DFT results

rhombohedral strontium stannate (SrSnO<sub>3</sub>) [R-3c, #167] / DFT-PBEsol / lattice constant a: 5.763 Å / lattice constant c: 13.87 Å / density: 6.351 g/cm³ / mean distance to the nearest neighbour: 2.149 Å / mean distance from Sr to its 3 nearest neighbours: 2.496 Å; vs measured: SrSnO3 (orthorhombic, Pnma): density 6.56 g/cm³ (powder, X-ray density)
rhombohedral Na<sub>2</sub>AgTlF<sub>6</sub> [R3, #146], point defect Sn<sub>Tl</sub>, 1 in 4 / DFT-r2SCAN / lattice constant a: 5.838 Å / lattice constant c: 15.23 Å / mean distance from the doped site to its 6 nearest neighbours: 1.981 Å / change in volume per atom: 0.254 %
rhombohedral AgTl<sub>2</sub>I<sub>3</sub> [R-3, #148] / DFT-r2SCAN / lattice constant a: 10.62 Å / lattice constant c: 19.96 Å; vs measured: a = 10.443, c = 19.935 Å (diffraction)
orthorhombic Sc<sub>2</sub>Nb<sub>3</sub>Ge<sub>3</sub> [Amm2, #38], point defect Sb<sub>Ge</sub> (site 2 of 4), 1 in 12 / DFT-r2SCAN / lattice constant a: 5.429 Å / lattice constant b: 13.78 Å / lattice constant c: 7.800 Å / mean distance from the doped site to its 11 nearest neighbours: 2.949 Å / change in volume per atom: 1.439 %
monoclinic Mg<sub>3</sub>Pb<sub>5</sub>S<sub>7</sub>Se [Cm, #8] / DFT-r2SCAN / lattice constant a: 6.954 Å / lattice constant b: 4.015 Å / lattice constant c: 27.07 Å
BaPd3Ga2 [P6/mmm] / DFT-r2SCAN / lattice constant a: 5.792 Å / lattice constant c: 3.971 Å
rhombohedral LaPtNiAl [R3m, #160], point defect Fe<sub>Al</sub>, 1 in 8 / DFT-r2SCAN / lattice constant a: 4.262 Å / lattice constant c: 15.11 Å / mean distance from the doped site to its 6 nearest neighbours: 2.504 Å / change in volume per atom: -0.259 %
tetragonal ordered Cd<sub>0.25</sub>Hg<sub>0.75</sub>Se [I-42m, #121], point defect I<sub>Se</sub>, 1 in 16 / DFT-r2SCAN / lattice constant a: 6.246 Å / lattice constant c: 12.40 Å / mean distance from the doped site to its 4 nearest neighbours: 3.095 Å / change in volume per atom: 2.693 %
SiSSe [Cmmm], As substituting for Se, 1 in 16 / r²SCAN+D3(BJ) / lattice constant a: 8.404 Å / lattice constant b: 10.04 Å / lattice constant c: 3.514 Å / mean distance from the doped site to its 2 nearest neighbours: 2.358 Å / change in volume per atom: -0.148 %
Ba2ZrTiO6 [Fm-3m], V substituting for Ti, 1 in 4 / DFT-r2SCAN / lattice constant a: 8.176 Å / mean distance from the doped site to its 6 nearest neighbours: 1.965 Å / change in volume per atom: -0.534 %
tetragonal Ir<sub>2</sub>ZnAl [P4/mmm, #123], point defect Ag<sub>Ir</sub>, 1 in 16 / DFT-PBEsol / lattice constant a: 2.991 Å / lattice constant c: 6.012 Å / mean distance from the doped site to its 8 nearest neighbours: 2.644 Å / change in volume per atom: 0.755 %
orthorhombic La<sub>2</sub>OS<sub>2</sub> [Ibam, #72], point defect Cl<sub>O</sub>, 1 in 6 / DFT-r2SCAN / lattice constant a: 6.755 Å / lattice constant b: 11.54 Å / lattice constant c: 5.978 Å / mean distance from the doped site to its 4 nearest neighbours: 2.758 Å / change in volume per atom: 3.067 %
triclinic Ca<sub>3</sub>PtZn<sub>3</sub> [P-1, #2], point defect Fe<sub>Pt</sub>, 1 in 4 / DFT-r2SCAN / lattice constant a: 4.322 Å / lattice constant b: 5.774 Å / lattice constant c: 14.41 Å / mean distance from the doped site to its 4 nearest neighbours: 2.542 Å / change in volume per atom: 0.155 %
mitrofanovite Pt<sub>3</sub>Te<sub>4</sub>, point defect I<sub>Te</sub> (site 1 of 2), 1 in 16 / DFT-r2SCAN / lattice constant a: 4.008 Å / lattice constant c: 37.35 Å / mean distance from the doped site to its 3 nearest neighbours: 2.808 Å / change in volume per atom: 1.019 %
Nb5Mn4Ru [P4/mmm] / DFT-PBEsol / lattice constant a: 3.047 Å / lattice constant c: 15.29 Å / density: 9.187 g/cm³ / mean distance to the nearest neighbour: 2.626 Å / shortest distance between two atoms: 2.604 Å
hexagonal Au<sub>7</sub>Cu<sub>2</sub> [P-62m, #189], point defect Li<sub>Au</sub> (12-fold site), 1 in 21 / DFT-r2SCAN / lattice constant a: 7.773 Å / lattice constant c: 2.797 Å / mean distance from the doped site to its 12 nearest neighbours: 2.814 Å / change in volume per atom: -0.964 %
orthorhombic MgZn<sub>2</sub>O<sub>3</sub> [Amm2, #38], point defect Cu<sub>Zn</sub> (site 3 of 4), 1 in 8 / r²SCAN+rVV10 / lattice constant a: 4.268 Å / lattice constant b: 3.471 Å / lattice constant c: 17.95 Å / mean distance from the doped site to its 5 nearest neighbours: 2.035 Å / change in volume per atom: -0.247 %
3R-copper aluminum oxide, point defect W<sub>Al</sub>, 1 in 13 / DFT-r2SCAN / lattice constant a: 2.879 Å / lattice constant c: 16.94 Å / mean distance from the doped site to its 6 nearest neighbours: 2.084 Å / change in volume per atom: 2.397 %
cubic UPdCu<sub>4</sub> [F-43m, #216] / DFT-PBEsol / lattice constant a: 6.931 Å
trigonal RbAg<sub>3</sub>CdC<sub>6</sub>N<sub>6</sub> [P312, #149] / DFT-r2SCAN / lattice constant a: 7.086 Å / lattice constant c: 8.276 Å
monoclinic Ti<sub>2</sub>PdSi<sub>2</sub> [C2/m, #12] / DFT-r2SCAN / lattice constant a: 9.916 Å / lattice constant b: 3.800 Å / lattice constant c: 9.042 Å
orthorhombic RbSn<sub>2</sub>Br<sub>5</sub> [Fmmm, #69] / DFT-r2SCAN / lattice constant a: 11.99 Å / lattice constant b: 12.00 Å / lattice constant c: 14.99 Å
orthorhombic SrPtZn [Pnma, #62] / DFT-r2SCAN / lattice constant a: 7.426 Å / lattice constant b: 4.519 Å / lattice constant c: 7.774 Å
B11 TiAg [P4/nmm, #129], point defect Ta<sub>Ti</sub>, 1 in 16 / DFT-r2SCAN / lattice constant a: 2.906 Å / lattice constant c: 8.128 Å / mean distance from the doped site to its 12 nearest neighbours: 2.885 Å / change in volume per atom: 0.117 %